DFT-PBEsol predicts that gallium(III) selenide (Ga2Se3) (I41md) has an average high-frequency dielectric constant of 6.254, a n∞ (orientational average) of 2.501 and a birefringence (ne − no) of -0.101. When Ga2Se3 (F-43m) is measured, the refractive index is 2.7 (Wemple-DiDomenico fit to the index from reflectance below the gap). When Ga2Se3 (phase not stated) is measured, the electronic permittivity is 8.9.

DFT-PBEsol predicts that Ga2MgSe2Te2 (C2) has an average high-frequency dielectric constant of 8.161 and a n∞ (orientational average) of 2.857.

DFT-r2SCAN predicts that Cd3MgS2Te2 (Fmm2) has an average high-frequency dielectric constant of 5.955 and a n∞ (orientational average) of 2.440.

DFT-PBEsol gives Ca2AgAuO4 (calcium silver gold oxide) (C2/m) (remark: doubtful) an average high-frequency dielectric constant of 8.361 and a n∞ (orientational average) of 2.892.

r2SCAN+D3(BJ) gives YInGe2O7 (C2) an average high-frequency dielectric constant of 3.438 and a n∞ (orientational average) of 1.854.

DFT-PBEsol gives Mg2AgInSe4 (magnesium silver indium selenide) (I-42m) (P = 1 GPa) (remark: doubtful) an average high-frequency dielectric constant of 6.688 and a n∞ (orientational average) of 2.586.

DFT (LDA) gives ordered Al0.5In0.5O (I4mm) an average high-frequency dielectric constant of 4.840, a n∞ (orientational average) of 2.200 and a birefringence (ne − no) of 0.183.

DFT-r2SCAN gives ordered Ba0.5Sr0.5O2 (Amm2) an average high-frequency dielectric constant of 2.800 and a n∞ (orientational average) of 1.673.

DFT-r2SCAN gives NaHgSbTe4 (I-4) (remark: doubtful) an average high-frequency dielectric constant of 7.420 and a n∞ (orientational average) of 2.724.

DFT-PBEsol predicts that Ca3PbS4 (calcium lead sulfide) (P4/mmm) (P = 6 GPa) (remark: doubtful: two programs disagree under PBEsol) has an average high-frequency dielectric constant of 8.897 and a n∞ (orientational average) of 2.983.

DFT-PBEsol gives AsI2O4Pb2Sb (Amm2) an average high-frequency dielectric constant of 7.170 and a n∞ (orientational average) of 2.678.

DFT-r2SCAN predicts that Ba2BiO6Sb (R-3) has an average high-frequency dielectric constant of 4.901, a n∞ (orientational average) of 2.214 and a birefringence (ne − no) of -0.032.